Calculated properties

r²SCAN run on LuRbS2 (space group R-3m, No. 166) finished: formation energy = -2.10 eV/atom
r²SCAN run on VFeNiO5 (space group C2/c, No. 15) finished: formation energy = -1.92 eV/atom
r²SCAN run on SnZr5Sb3 (space group Amm2, No. 38) finished: formation energy = -0.76 eV/atom
r²SCAN run on NaTaO3 (space group Fd-3m) finished: formation energy = -2.79 eV/atom [expt.: NaTaO3 (orthorhombic perovskite, Pnma): formation enthalpy = -1378 kJ/mol (powder, 298 K, oxide melt solution calorimetry with thermochemical cycle)]
GGA-PBE run on Cu4Ir5Ni (space group P4/n, No. 85) finished: formation energy = 0.06 eV/atom
r²SCAN run on InRhLi (space group P63/mmc, No. 194) finished: formation energy = -0.41 eV/atom
r²SCAN run on FeMn (space group P4/mmm, No. 123) finished: formation energy = 0.06 eV/atom
r²SCAN run on Pt2RuNi4Mn (space group I4/mmm, No. 139) finished: formation energy = -0.17 eV/atom
r²SCAN run on VLi3S4 (space group I-42m, No. 121) finished: formation energy = -1.20 eV/atom
r²SCAN run on Be3W2V (space group P63/mmc, No. 194) finished: formation energy = -0.04 eV/atom
r2SCAN+U run on Cr2O3F (space group P1, No. 1) finished: formation energy = -2.34 eV/atom
GGA-PBE run on VTa4O4 (space group Cmmm, No. 65) finished: formation energy = -1.66 eV/atom